Computed values

crystal; symmetry; system; theory; result; experiment
matlockite-type barium fluorobromide; P4/nmm, No. 129; -; an optimally tuned hybrid (PBE-based, with a spin-orbit correction); calculated excess of the least direct gap over the band gap, by the optimally tuned hybrid 0.00 eV; -
rhombohedral ordered Y2MgSe1.5S2.5; R3m, No. 160; -; r2SCAN; "density 3.67 g/cm³; energy above competing phases 20 meV/atom"; -
MnNi2Be2; P4/mmm; pair: Mn Ni; a learned potential; "cost of the cheapest exchange of two atoms by a learned potential, in cells that it relaxed and DFT didn't -0.52 eV; height of the lowest other order in the smallest cells, or in any if it lies clearly below the crystal, by a learned potential, in cells that it relaxed and DFT didn't -47 meV per atom"; -
IrTe2Cl; Pca21; -; r2SCAN+rVV10; "density 8.10 g/cm³; energy above competing phases -70 meV/atom; cohesive energy 4.04 eV/atom"; -
BaTiSe3; Pna21; -; r2SCAN; calculated band gap 0.00 eV; BaTiSe3 (P31c): band gap 0.2 eV (lowest absorption edge in polarised infrared transmission)
cubic ZnIr2S4; Fd-3m, No. 227; -; r2SCAN+rVV10; volume 17.6 Å³ per atom; -
monoclinic KLaMnWO6; P21/m, No. 11; -; r2SCAN+rVV10; energy of formation -2.76 eV per atom; -
orthorhombic Li2MnS2; I212121, No. 24; -; r2SCAN; energy of formation -1.33 eV per atom; -
cubic CsTlPb2F6; Fm-3m, No. 225; -; PBE; net moment 0.00 μB per atom; -
monoclinic SrLu2Te4; C2/m, No. 12; -; r2SCAN+rVV10; energy of formation -1.68 eV per atom; -
cubic SrYb3O4; Pm-3m, No. 221; -; the Hubbard-I limit (on PBEsol, with multiplets scaled to measurement); f ion's valence in the Hubbard-I limit 2; -
LiNbN2; C2/c; -; HSE06; calculated least direct gap 1.56 eV; -
Be2(BO3)Br; R32; -; r2SCAN+rVV10; net moment 0.00 μB per atom; -
tetragonal tantalum oxytrifluoride; I-4, No. 82; -; r2SCAN; "density 6.19 g/cm³; energy above competing phases 49 meV/atom; cohesive energy 6.06 eV/atom"; -
rhombohedral Zr2OSe3; R-3m, No. 166; -; r2SCAN+rVV10; volume 21.7 Å³ per atom; -
tetragonal KAlTe2; I4/mcm, No. 140; -; HSEsol; net moment 0.00 μB per atom; -
tetragonal NpZrCN; P4/nmm, No. 129; -; r2SCAN; "largest atomic moment 2.87 μB; magnetisation 0.00 T; size of the spin polarisation at Fermi level 0.0 %; lead of parallel spins over the best other order -5 meV per magnetic atom"; -
CoGeF8; P-1; -; r2SCAN+U; volume 12.2 Å³ per atom; -
orthorhombic ZnSiTe3; Pcca, No. 54; -; r2SCAN+rVV10; "density 4.91 g/cm³; cohesive energy 3.02 eV/atom"; -
monoclinic Rb2In3Sb3Te; Cm, No. 8; -; HSE06; calculated least direct gap 1.16 eV; -
Cs5BiO5; P1; -; r2SCAN; "density 5.56 g/cm³; energy above competing phases 11 meV/atom; cohesive energy 3.16 eV/atom"; -
tetragonal GdCu2Si2; I4/mmm, No. 139; -; PBE; "largest atomic moment 6.97 μB; magnetisation 0.00 T; size of the spin polarisation at Fermi level 0.0 %; lead of parallel spins over the best other order -1 meV per magnetic atom"; ordered moment 7.2 μB (for Gd, give or take 0.4, at 2 K)
Mg2Al2O5; P21; -; r2SCAN; net moment 0.00 μB per atom; -
monoclinic Ba9Pd; P21/m, No. 11; -; r2SCAN; net moment 0.00 μB per atom; -